We ran DFT-LDA on K<sub>2</sub>Li<sub>2</sub>SnTe<sub>4</sub> (Fmm2) (biaxial ε<sub>∥</sub> = +1.2%, (001) plane) and found that its computed smallest direct gap is 1.178 eV.
When Be<sub>2</sub>CdHgSe<sub>4</sub> (I-4) is calculated with HSE, the computed smallest direct gap is 2.231 eV.
We ran LC-ωPBE on Sc<sub>3</sub>In<sub>2</sub>GaN<sub>6</sub> (P3m1) (+3.38% [1-100]/[0001] shear strain) and found that its computed smallest direct gap is 7.284 eV.
We ran GGA-PBEsol on BaNbNO<sub>2</sub> (P4mm) (cell parameters taken from SrNbNO<sub>2</sub>) and found that its computed smallest direct gap is 1.287 eV.
We ran TASK on Hf<sub>2</sub>SnS<sub>2</sub>Se<sub>4</sub> (P3m1) and found that its computed smallest direct gap is 2.150 eV.
We ran HSE on MgTlBiCl<sub>6</sub> (P312) (biaxial ε<sub>∥</sub> = -1.2%, (11-20) plane) and found that its computed smallest direct gap is 4.559 eV, its ΔE vs. the undeformed cell is 0.596 meV/atom and its direction-averaged in-plane stress σ<sub>ip</sub> (positive for tension) is -0.252 GPa.
We ran mTASK on layered hexagonal MgMoN<sub>2</sub> (+6.75% [0001]/[11-20] shear strain) and found that its computed smallest direct gap is 1.955 eV.
When B<sub>4</sub>N<sub>3</sub>P (Pm) is calculated with GGA-PBEsol, the computed smallest direct gap is 1.490 eV.
We ran N12-SX on FKRb₂Te (P4/mmm) and found that its computed smallest direct gap is 3.066 eV.
We ran r2SCAN+D3(BJ) on zinc-blende GaAs (F-43m) ((110)-plane biaxial strain: +2%, cell clamped out of plane) and found that its computed smallest direct gap is 0.589 eV. In experiments on unstrained GaAs (cubic, F-43m), the band gap is 1.42 eV (direct).
We ran TPSSh on SrHfO<sub>3</sub> (R-3) ((0001)-plane biaxial strain: +2%, cell clamped out of plane) and found that its computed smallest direct gap is 5.473 eV. Measurements on SrHfO3 (Pnma) find a band gap of 6.1 eV (film, spectroscopic ellipsometry).
We ran rVV10 on ScGaN<sub>2</sub> (Cm) (+1% [010] uniaxial strain) and found that its computed smallest direct gap is 1.762 eV.
When CdZn<sub>5</sub>S<sub>4</sub>Se<sub>2</sub> (P3m1) (+3.38% [11-20]/[1-100] shear strain) is calculated with DD-RSH-CAM+SOC, the computed smallest direct gap is 2.137 eV.
When CsK<sub>2</sub>TlCl<sub>4</sub> (P2/m) (biaxial ε<sub>∥</sub> = +0.8%, (001) plane) is calculated with HISS, the computed smallest direct gap is 5.569 eV, the ΔE vs. the undeformed cell is 0.302 meV/atom and the direction-averaged in-plane stress σ<sub>ip</sub> (positive for tension) is 0.173 GPa.
We ran HSE on LiBiS2 (R-3m) (+1.5% biaxial strain in the (0001) plane, other dimensions held) and found that its computed smallest direct gap is 2.001 eV.
When CaAlAsO (P6<sub>3</sub>mc) is calculated with TPSSh, the computed smallest direct gap is 3.090 eV.
We ran HISS on HfS2 (I4/m) and found that its computed smallest direct gap is 2.583 eV.
We ran DFT-LDA on HPbSeCl (C2/m) (biaxial ε<sub>∥</sub> = +3%, (001) plane) and found that its computed smallest direct gap is 1.662 eV.
We ran HSE on NaLuS<sub>2</sub> (R-3m) and found that its computed smallest direct gap is 4.338 eV.
When BaTa<sub>2</sub>As<sub>2</sub>O<sub>11</sub> (R-3m) (biaxial ε<sub>∥</sub> = -2.4%, (11-20) plane) is calculated with GW (G₀W₀@HSE06), the computed smallest direct gap is 5.261 eV.
When ZnHg<sub>3</sub>Se<sub>4</sub> (I-42m) (cell parameters taken from CdHg<sub>3</sub>Se<sub>4</sub>) is calculated with TASK, the computed smallest direct gap is 0.350 eV.
When ZrTe<sub>2</sub>S<sub>6</sub> (C2/m) (biaxial ε<sub>∥</sub> = -3%, (001) plane) is calculated with r2SCAN0, the computed smallest direct gap is 2.082 eV.
We ran DD-RSH-CAM on KRb₂VO₄ (#121) (2.5 GPa) and found that its computed smallest direct gap is 7.942 eV.
We ran WC on SrCaO<sub>2</sub> (P4/mmm) (cell parameters taken from CaCdO<sub>2</sub>) and found that its computed smallest direct gap is 2.877 eV.